| Compound | Symmetry | experiment | Functional | Computed band gap [eV] |
|---|---|---|---|---|
| SnGa4O8 | C2/m | - | HSE06 | 4.04 |
| Hf2Ba3O7 | I4/mmm | - | DD-r2SCANH with spin-orbit coupling | 6.14 |
| Os3NiCaSb12 | R-3 | - | r2SCAN | 0.00 |
| Bi4La2O9 | C2 | - | r2SCANh | 2.59 |
| Rh7Os8Li6 | P-3m1 | - | PBEsol | 0.00 |
| Zn2TeS | Pna21 | ZnS0.5Te0.5 (alloy): band gap = 2.36 eV | r2SCANh | 2.80 |
| CdGeAsP | I212121 | - | HSE06 | 1.05 |
| β-GaSe | - | band gap = 2.0 eV | HSE06+D3 | 1.76 |
| TiScH4 | R-3m | - | r2SCAN+rVV10 | 0.00 |
| NbSI2 | C2 | - | r2SCAN+D4 | 0.79 |
| RnF2 | P63/mmc | - | HSE06+D3 | 4.20 |
| Be2Ge3O8 | P2/m | - | r2SCAN | 3.87 |